First-principles data

ordered Ga0.2Al0.8N (I-4, tetragonal), uniaxially strained by +1% along [110] by DD-r²SCANH -> calculated direct band gap 5.683 eV
SrSnSe2 (Cm) by B1WC -> calculated direct band gap 1.061 eV
SnBr2 (Pnma, orthorhombic), +3% strain along [001], no Poisson relaxation by HSE06 -> calculated direct band gap 3.188 eV; vs measured: unstrained SnBr2 (Pnma): band gap = 3.4 eV (powder, 300 K, diffuse reflectance)
Pb3Zn2CdS3Se3 (Cm) by AK13 -> calculated direct band gap 2.374 eV
BaTl2Se2O8 (R-3m, rhombohedral) by DD-r²SCANH -> calculated direct band gap 7.054 eV
Bi2Se2Te (R3m, rhombohedral) by r²SCAN+D3(BJ) -> calculated direct band gap 0.613 eV; vs measured: Bi2Se2Te (alloy, R-3m): band gap = 0.25 eV (ARPES at 10-80 K)
TiS2 (R-3m) by BEEF-vdW (remark: doubtful: the gap is so narrow that the bands may be crossed or inverted) -> calculated direct band gap 0.457 eV
Ba2LaSbO6 (Fm-3m, cubic), at the lattice parameters of Ba2TbSbO6 by r2SCAN -> calculated direct band gap 5.075 eV
CO2 (Pbcn), at 0.5 GPa by SCAN0 -> calculated direct band gap 9.429 eV
C8H8N4O2 (P21/c, monoclinic), under an applied pressure of 1.5 GPa by HSE06+D3 -> calculated direct band gap 5.638 eV
C4H5BrClN3 (P-1, triclinic), under an applied pressure of 1.5 GPa by HSE06+D3(BJ) -> calculated direct band gap 3.316 eV
SrCaPb (Pnma), +3.6% shear strain between [010] and [001] by LDA -> calculated direct band gap 0.340 eV
Bi2Te3 (C2, monoclinic) by LDA (VWN) -> calculated direct band gap 0.322 eV; vs measured: Bi2Te3 (R-3m): smallest direct gap = 0.18 eV
LaAuSe (P4/nmm) by HSE06 -> calculated direct band gap 1.867 eV
MgGeO3 (Pbca), -2.25% biaxial strain in the (001) plane, other dimensions held by HSE06 -> calculated direct band gap 5.232 eV, harmonic mean of the directional hole effective masses 6.278 m_e, elastic strain energy 10.64 meV atom⁻¹, average of the two in-plane principal stresses (tension taken as positive) -7.076 GPa; vs measured: unstrained MgGeO3 (Pbca): optical gap = 5.68 eV (polycrystal, 295 K, diffuse reflectance)
Sn3Zr2SSe9 (P3m1, trigonal) by HSEsol -> calculated direct band gap 1.549 eV
LiAlSe2 (I-42d, tetragonal), -2.4% strain along [100], no Poisson relaxation by LDA -> calculated direct band gap 2.758 eV; vs measured: unstrained LiAlSe2 (Pna21): band gap = 3.6 eV (powder, optical band gap)
Sr3MoO6 (C2/m, monoclinic), under an applied pressure of 10 GPa by CAM-B3LYP -> calculated direct band gap 7.172 eV, median optical excitation energy 13.04 eV
C2H2Cl4 (P21/c, monoclinic), under an applied pressure of 0.5 GPa by HSE06+D3(BJ) -> calculated direct band gap 6.688 eV
PbBiAsO5 (P-1, triclinic) by HSE06 -> calculated direct band gap 4.494 eV, harmonic mean of the directional hole effective masses 1.217 m_e, arithmetic mean of the Voigt and Reuss shear moduli 21.95 GPa, Young's modulus E in the Hill approximation 53.04 GPa, Poisson's ratio (Hill) 0.208, polycrystalline longitudinal sound velocity 2.908 km/s
ordered Si0.5Sn0.5 (I-4, tetragonal), (001) in-plane biaxial strain of -1.6% by evGW@r²SCAN -> calculated direct band gap 1.297 eV
SrAg2Te2 (P-3m1, trigonal) by GW (G₀W₀@r²SCAN) -> calculated direct band gap 1.798 eV
C6H6O4 (P21, monoclinic) by HSE06+D3 -> calculated direct band gap 4.835 eV
ordered Ba0.5Sr0.5Al2S4 (C222, orthorhombic), (100) in-plane biaxial strain of -1% by TPSSh -> calculated direct band gap 4.786 eV
LaYAl2O6 (Imm2), at 6 GPa by PBEsol -> calculated direct band gap 4.107 eV
In3GaAl4SbAs7 (Pm) by r2SCAN -> calculated direct band gap 0.413 eV
CdSn2O2Br2 (C2/m) by MS2 -> calculated direct band gap 2.057 eV
vacancy-ordered double perovskite Cs2PtCl6 (Fm-3m, cubic), uniaxially strained by +0.8% along [110] by evGW0@r²SCAN -> calculated direct band gap 5.045 eV; vs measured: unstrained Cs2PtCl6 (Fm-3m): optical gap = 2.16 eV (powder)
SrPbMo2O8 (I-4, tetragonal), at the lattice parameters of CaPbMo2O8 by r2SCAN -> calculated direct band gap 3.290 eV
C2H6Cl2SO (P21, monoclinic) by LDA -> calculated direct band gap 2.462 eV
Pb3SrTa2O9 (P-3m1, trigonal), at the lattice parameters of Ba3SrTa2O9 by WC -> calculated direct band gap 2.466 eV
Mg3HgZn2S6 (Cm, monoclinic) by evGW@r²SCAN -> calculated direct band gap 3.655 eV